DFT results

* CoTiB [P6̄2m], compare: mixture: RPBE against the same mixture RPBE energy relative to the mixture of competing phases -39 meV per atom
* Sr2Rh5B4 [Fmmm]: DFT-r2SCAN formation enthalpy -0.6 eV per atom
* Cd₂Cu₂Ba₃Sb₄ [P3̄m1]: r²SCAN+rVV10 net magnetization 0.0 μB per atom
* CoKF₄ [Cmcm], kelvin: 600: PBEsol+DMFT on the frontier bands at 600 K, paramagnetic band gap in the paramagnetic state (frontier-band DMFT) 4.2 eV, long-time local moment mz (frontier-band DMFT, PM phase) 4 μB, instantaneous m_loc along one axis (DMFT, frontier bands) 3.99 μB
* LiSi2BO6 [C2]: DFT-r2SCAN V/N 11 Å³ per atom [experimental value: LiSi2BO6 (P21): volume = 11.12 Å³/atom (diffraction)]
* TlIF₄ [I4/mcm]: DFT-r2SCAN net magnetization 0.0 μB per atom
* EuBaTe₂ [R3̄m]: DFT-PBE formation enthalpy -1.7 eV per atom
* Mn5Br8 [C2/m]: r²SCAN+U maximum local magnetic moment 4.59 μB
* FeLiF₄ [C2]: DFT-PBE V/N 11 Å³ per atom
* L21 CrRu₂Ge: DFT-r2SCAN volumetric mass density 10.23 g/cm3, energy above the convex hull of competing phases -165 meV per atom, cohesive energy 5.29 eV per atom
* SnPbPd [Cmce], no spin: DFT-r2SCAN volumetric mass density 10.31 g/cm3, cohesive energy 3.67 eV per atom, D(EF) 0.38 per eV per atom
* AlNiCs₂O₄ [F4̄3m]: the learned potential PET-OMATPES, at its own relaxed structure and not DFT's mean atomic volume of the MLFF-optimized structure 17.71 Å³ per atom, formation energy from a machine learning potential at its own optimized geometries -1.925 eV per atom, formation energy with respect to competing phases, with relaxations and energies from the same ML interatomic potential 131 meV per atom
* RaRb₂F₄ [Pbam]: DFT-r2SCAN net magnetization 0.0 μB per atom
* PrAsOS2 [P21/c]: DFT-PBE (remark: 4f moments left out) net magnetization 0.0 μB per atom
* CsCuMn3S4 [Ima2]: DFT-PBE formation enthalpy -0.8 eV per atom
* Ti₂CH₂ [P3̄m1]: DFT-r2SCAN rigidity modulus 137 GPa, modulus of elasticity 332 GPa
* ThCs₂Cl₆ [P3̄m1]: DFT-PBE V/N 37 Å³ per atom [experimental value: volume = 33.68 Å³/atom (diffraction)]
* In₂AgLiTe₄ [Pc]: DFT-r2SCAN formation enthalpy -0.6 eV per atom
* Cu₂ScLi₅ [P4/mmm]: DFT-PBE formation enthalpy -0.1 eV per atom
* ScHSe [P-6m2]: diffusion Monte Carlo on cohesion (with LDA's fixed nodes) DMC cohesive energy 4.33 eV per atom
* AsTeCl [P6₃mc]: vdW-DF-cx formation enthalpy -0.4 eV per atom
* MnWBr5 [C2221]: r²SCAN+U+rVV10 formation enthalpy -0.8 eV per atom
* MnBaSbF [R3̄m]: DFT-PBE net magnetization 0.0 μB per atom
* GaScBi₂O₆ [Cm]: DFT-HSE06 theoretical smallest direct gap 3.83 eV